Simulation summary

1. Mn2Fe2Ni (space group Fmm2): MEAM (force field) cell volume per atom 11.9 Å3/atom
2. InGa5Te6, free-standing 2D crystal, in-plane ε_xx = ε_yy = -2.4%: DFT-r2SCAN CBM effective mass 0.40 mₑ
3. FeV2O5 (space group Cmcm): PBE+U maximum local spin moment 3.720 Bohr magnetons
4. manganese chromite (MnCr2O4) (space group I41md), (100) in-plane biaxial strain of +3%: DFT-PBEsol magnetic moment per atom 0.00 μB/atom; vs lab value: unstrained MnCr2O4 (spinel, Fd-3m): saturation moment per atom = 0.166 μB
5. YIn3N4 (space group Pm-3m): DFT-PBE (remark: doubtful) density of states N(E) averaged over approximately E_F ± 0.2 eV 0.016 states/eV per atom
6. potassium metaarsenate (KAsO3) (space group Fd-3m), pressure: 4 GPa: DFT-PBE lattice parameter a 9.977 Å, volumetric mass density 4.334 g/cm3, average distance from each atom to its closest neighbor 2.021 Å, shortest As–X distance (X in the first shell) 1.896 Å, maximum distance from As to its first-shell neighbors 1.896 Å, (V − V_0)/V_0 -3.061 %
7. Tl2AuCuO2 (space group C2/m): PBE+U+D4 (remark: doubtful: it relaxed to a cell whose proportions differ from the given one's by over 8%) hole effective mass (harmonic mean over directions) 0.963 mₑ, arithmetic mean of the Voigt and Reuss shear moduli 5.48 GPa, VRH Young's modulus 15.18 GPa, ν_VRH 0.386, longitudinal sound speed in the polycrystalline material 1.806 km/s
8. MoReS4, free-standing 2D crystal, in-plane ε_xx = ε_yy = -1.6%: DFT-PBE density of states N(E) averaged over approximately E_F ± 0.2 eV 0.504 states/eV per atom, strain energy 5.076 meV per atom, average in-plane stress (tensile positive) -1.803 N/m
9. BiCrSnO5 (space group C2/m): PBE+U enthalpy of formation -1.67 eV/atom
10. 2H-tungsten diselenide, uniaxial [11-20] strain of +1%: DFT (LDA) (remark: without LO-TO splitting) top zone-centre optical mode 309 cm⁻¹; vs lab value: unstrained WSe2 (P63/mmc): highest zone-centre phonon = 310 cm⁻¹ (resonant Raman scattering)
11. monoclinic GaInO3 (space group C2/m): DFT-PBE calculated band gap 1.42 eV; vs lab value: band gap = 3.3 eV (β-Ga2O3 type, approximate)
12. ordered NaCuSe0.5Te0.5 (space group P4mm): PET-OMAD-S (machine-learned potential) (remark: without LO-TO splitting) top zone-centre optical mode 181 cm⁻¹
13. YInAlGaO6 (space group R3), (0001) in-plane biaxial strain of +1%: HSE06@PBE calculated band gap 4.32 eV
14. LiNbWO6 (space group R3): DFT-PBE lattice parameter a 5.252 Å, lattice constant c 13.73 Å, volumetric mass density 5.765 g/cm3, average distance from each atom to its closest neighbor 1.885 Å
15. ordered Cd0.5Mg0.5S0.5Se0.5 (space group P3m1): rSCAN CBM effective mass 0.20 mₑ
16. InAl5N5Sb (space group P3m1): PBE+D3(BJ) calculated band gap 0.00 eV
17. In2AlAsSb2 (space group P3m1), pressure: 4 GPa: DFT-PBEsol (remark: without LO-TO splitting) top zone-centre optical mode 368 cm⁻¹
18. L12 NiPd3: PET-OMat-S (machine-learned potential) longitudinal sound speed in the polycrystalline material 4.581 km/s, transverse elastic wave velocity in the polycrystal 2.220 km/s, elastic-constant Debye temperature T_D 306.1 K
19. Zr2TaNbN4 (space group P-6m2): DFT-PBEsol enthalpy of formation -1.69 eV/atom
20. MgY2GeO6 (space group P4/mmm): DFT-PBEsol cell volume per atom 10.7 Å3/atom
21. ordered PbS0.6Se0.4 (space group R-3m): rSCAN (remark: doubtful: it includes the strain energy of another functional's geometry) enthalpy of formation -0.66 eV/atom
22. Al2NP (space group P3m1): MACE-MPA-0 (machine-learned potential) lowest optical phonon frequency at Γ (imaginary shown as negative) 161.8 cm⁻¹
23. hafnium oxide (HfO2) (space group C2/m), (100) in-plane biaxial strain of +0.8%: vdW-DF2 CBM effective mass 2.03 mₑ
24. LiBiMoO6 (space group Imma): DFT-r2SCAN enthalpy of formation -1.51 eV/atom
25. Ag2Cu3NiSn2 (space group Amm2), (001) in-plane biaxial strain of -2%: DFT-PBEsol (remark: doubtful) strain energy 6.052 meV per atom
26. LuSi2NbO8 (space group I-4m2): DFT-PBE hole effective mass (harmonic mean over directions) 3.084 mₑ
27. RuCoAl2 (space group Fm-3m), -1.6% uniaxial strain along [111]: DFT-PBE lattice parameter a 5.853 Å, volumetric mass density 7.089 g/cm3, average distance from each atom to its closest neighbor 2.497 Å, shortest Ru–X distance (X in the first shell) 2.508 Å, maximum distance from Ru to its first-shell neighbors 2.543 Å, average transverse strain 0.376 %
28. beta-tin nitride (space group P63/m): PET-MAD-S 1.6 (machine-learned potential) stiffness matrix element C44 31.31 GPa
29. dimolybdenum nitride (Mo2N) (space group I41/amd), (001) in-plane biaxial strain of -2%: DFT-r2SCAN calculated band gap 0.00 eV; vs lab value: unstrained Mo2N (phase not stated): band gap = 0 eV (a metal, no gap)
30. Co2NiSn2S2 (space group C2/m): RPBE density of states N(E) averaged over approximately E_F ± 0.2 eV 0.749 states/eV per atom
31. CsBaBr3 (space group Pnma): PET-OMat-S (machine-learned potential) arithmetic mean of the Voigt and Reuss shear moduli 4.99 GPa, VRH Young's modulus 13.31 GPa, ν_VRH 0.333, longitudinal sound speed in the polycrystalline material 2.364 km/s, transverse elastic wave velocity in the polycrystal 1.182 km/s, elastic-constant Debye temperature T_D 109.1 K
32. ordered Ba0.5Ca0.5HfO3 (space group P4/mmm), pressure: 10 GPa: HSE06@PBE calculated band gap 5.53 eV